Computed values

| compound | symmetry | system | functional | remark | result | experiment |
|---|---|---|---|---|---|---|
| Ca4SnS5(0 0 1) surface | C2/m, No. 12 | - | DFT (r2SCAN) | - | E_vac − E_VBM 4.91 eV | - |
| magnesium boron nitride | P6_3/mmc, No. 194 | - | hybrid DFT (HSE06) | - | atomic volume 12.4 Å³ per atom | volume 12.46 Å³/atom (diffraction) |
| L12 MgPt3 | - | - | DFT (r2SCAN) | - | shear modulus of elasticity 85 GPa; elastic modulus 224 GPa | - |
| TiMnCo(1 1 0) surface | Cmcm, No. 63 | - | DFT (r2SCAN) | - | work function 4.16 eV | - |
| CsMnSe2 | C2/c, No. 15 | - | r2SCAN+rVV10 | - | ρ 4.46 g/cc; formation energy with respect to competing phases 63 meV/atom; cohesion energy 3.49 eV atom⁻¹ | - |
| Ni2ZnGe3 | R3m, No. 160 | - | DFT (r2SCAN) | - | bulk modulus B 120 GPa | - |
| Cs2Pd3S4 | Fmmm, No. 69 | - | DFT (PBEsol) | - | shear modulus of elasticity 10 GPa; elastic modulus 25 GPa | - |
| NiRu3Pt3 | Pnma, No. 62 | - | DFT (r2SCAN) | - | net magnetization 0.00 μB/atom | - |
| Fe5GaAl2 | I4/mmm, No. 139 | - | DFT (r2SCAN) | - | formation energy from the elements -0.11 eV atom⁻¹ | - |
| Cu2W4O13 | Cc, No. 9 | element: Cu, temperature: 600, vacancies: 0 | PET-MAD corrected by r2SCAN, by classical dynamics | from a line fitted to a curved Arrhenius plot, from simulated cells that differ widely | activation energy of copper self-diffusion in the defect-free crystal from molecular dynamics with a DFT-corrected interatomic potential 0.11 eV | - |
| Ca4Ga6O12(O2) | R3m, No. 160 | - | hybrid DFT (HSE06) | - | formation energy from the elements -2.27 eV atom⁻¹ | - |
| Ni3AuN | Cmcm, No. 63 | - | DFT (r2SCAN) | - | ρ 11.15 g/cc; formation energy with respect to competing phases 98 meV/atom; cohesion energy 4.38 eV atom⁻¹; total density of states (TDOS) at EF 0.54 per eV per atom | - |
| CsLuO2 | R-3m, No. 166 | - | r2SCAN+rVV10 | - | net magnetization 0.00 μB/atom | - |
| BaSi6ON8 | Imm2, No. 44 | Ar interstitial | r2SCAN, against HSE06's band edges | - | acceptor level above the VBM 4.88 eV | - |
| WO(PO4)F | P-1, No. 2 | - | HSE06+D3 | - | net magnetization 0.00 μB/atom | - |
| Zr3N2S2 | R-3m, No. 166 | - | r2SCAN+D4 | - | ρ 5.43 g/cc; formation energy with respect to competing phases 171 meV/atom; total density of states (TDOS) at EF 0.29 per eV per atom | - |